optB86b-vdW predicts that Al<sub>2</sub>Ti in Cmmm, orthorhombic ((100) biaxial strain, ε = +2.25%) has a near-Fermi-level density of states (DOS, window half-width ≈ 0.2 eV) of 0.439 states/eV per atom.
MACE-MPA-0 (machine-learned potential) gives Ag<sub>2</sub>GaS<sub>4</sub>Sc in I-42m, tetragonal a min. optical phonon freq. at Γ (imag. as negative) of 51.76 cm^-1.
CHGNet 0.3.0 (machine-learned potential) gives cubic SrVO3 in Pm-3m (+1% uniaxial strain along [110]) a strain energy of 0.333 meV atom⁻¹ and a longitudinal stress in uniaxial tension (+) or compression (−) of 0.688 GPa.
r2SCAN gives Co<sub>3</sub>PdTe<sub>8</sub> in C2/m, monoclinic (+0.8% axial strain in the [010] direction) an atomic volume of 23.8 A^3/atom.
PET-OMat-S (machine-learned potential) gives CuGa<sub>2</sub>Hf<sub>2</sub>Ni<sub>3</sub> in P3m1, trigonal (-0.75% axial strain in the [0001] direction) an atomic volume of 14.6 A^3/atom.
GFN1-xTB (tight binding) gives Rh<sub>7</sub>Zn in Fm-3m, cubic a shear modulus (VRH average) of 87.48 GPa, a Hill-averaged Young's modulus of 224.5 GPa, a C11 of 254.1 GPa, a C12 of 131.4 GPa, a C44 of 111.0 GPa and a Poisson's ratio (Voigt–Reuss–Hill average) of 0.283.
PBEsol+SOC predicts that Fe2B in I4/mcm (at 4.5 GPa) has a near-Fermi-level density of states (DOS, window half-width ≈ 0.2 eV) of 0.863 states/eV per atom, a largest local magnetic moment (spin contribution) of 1.596 Bohr magnetons and a largest single-atom μ<sub>orb</sub> (magnitude) of 0.035 Bohr magnetons. In experiments on Fe2B (tetragonal CuAl2-type, I4/mcm) at ambient pressure, the ordered moment is 1.9 μB (for Fe).
PBEsol predicts that VCuCd2 in P4/mmm (remark: not the ground state) has a density of 8.566 g/cm3, an average nearest-neighbor distance of 2.844 Å, a lattice constant a of 4.068 Å, a c-axis length of 3.975 Å and a Cd-site bond length averaged over the 12 nearest neighbours of 2.855 Å.